First-principles data

According to r2SCAN, MnIrGa (space group I4mm) (on the lattice of MnCoGa) has a magnetic moment of 1.45 μB per atom.
According to optPBE-vdW, CrTiAs₂ (space group P3̄m1) (on the lattice of CrHfAs2) has a magnetic moment of 0.00 μB per atom.
According to OFR2, In₂MnZnF₆ (space group Fm3̄m) has a magnetic moment of 0.50 μB per atom.
According to LDA, LaTi₂SnC (space group P4/mmm) has a magnetic moment of 0.15 μB per atom.
According to PBEsol, Fe2CuPt (space group P4/mmm) has a magnetic moment of 1.52 μB per atom.
According to BLYP, NiSiO3 (space group R-3) (on the lattice of NiGeO3) has a magnetic moment of 0.40 μB per atom.
According to HSE06, NbRu₂Fe (space group I4/mmm) has a magnetic moment of 1.22 μB per atom.
According to AM05, MnCo2Al (space group Fm-3m) (+2.4% biaxial strain in the (111) plane, other dimensions held) has a magnetic moment of 1.01 μB per atom. Experiment gives unstrained MnCo2Al (Fm-3m) a saturation moment per atom of 1.018 μB.
At the PBEsol level, MnPt5 (space group Cmmm) shows a magnetic moment of 0.73 μB per atom.
At the MS2 level, Heusler MnFe₂Si (+2.4% shear strain between [110] and [001]) shows a magnetic moment of 0.75 μB per atom. When unstrained MnFe2Si (Fm-3m) is measured, the saturation moment per atom is 0.4625 μB (2 K, spontaneous magnetization).
According to optB88-vdW, Ni3Ag (space group C2/m) has a magnetic moment of 0.41 μB per atom.
According to AM05, Mn3GaN (space group P4/mmm) (remark: not the ground state) has a magnetic moment of 0.00 μB per atom.
According to PBEsol, MnCo₂Sn (space group Fm3̄m) (-1.5% biaxial strain in the (001) plane) has a magnetic moment of 1.25 μB per atom. Measurements on unstrained MnCo2Sn (Fm-3m) find a saturation moment per atom of 1.27 μB (saturation magnetisation).
According to HSE06, CoNi₃ (space group R3̄m) (+2.4% biaxial strain in the (0001) plane, other dimensions held) has a magnetic moment of 1.18 μB per atom. Experimentally, unstrained CoNi3 (Fm-3m) has a saturation moment per atom of 0.9 μB (extrapolated to 0 K and infinite field, magnetic induction).
According to PBEsol+U, CrSbF₆ (space group R3̄) has a magnetic moment of 0.38 μB per atom.
At the DD-r2SCANH level, Li₂ReBr₄Cl₂ (space group P1̄) (remark: not the ground state) shows a magnetic moment of 0.33 μB per atom.
At the r2SCAN+rVV10 level, K₂YCoO₄ (space group Pm) shows a magnetic moment of 0.00 μB per atom.
At the vdW-DF-cx level, CoPt₂Ni (space group P1̄) shows a magnetic moment of 0.77 μB per atom.
According to HSE06, YCo₄Ga (space group F4̄3m) has a magnetic moment of 1.20 μB per atom. In the lab, YCo4Ga (alloy, P6/mmm) shows a saturation moment per atom of 0.7167 μB (4 K, magnetisation to 9 T).
According to WC+U, NiSnF₆ (space group R3̄) has a magnetic moment of 0.25 μB per atom.
According to HSE06, CuAlF₅ (space group Immm) has a magnetic moment of 0.14 μB per atom.
According to PBEsol+SOC, CrAu₄ (space group C2/m) (+3% biaxial strain in the (001) plane) has a magnetic moment of 0.00 μB per atom.
According to PBEsol, W₃Co (space group Pm3̄n) (on the lattice of V3Co) (remark: doubtful: two programs disagree under PBEsol) has a magnetic moment of 0.02 μB per atom.
According to MS-PBEl, PtCoZnGa (space group F4̄3m) (remark: not the ground state) has a magnetic moment of 0.33 μB per atom.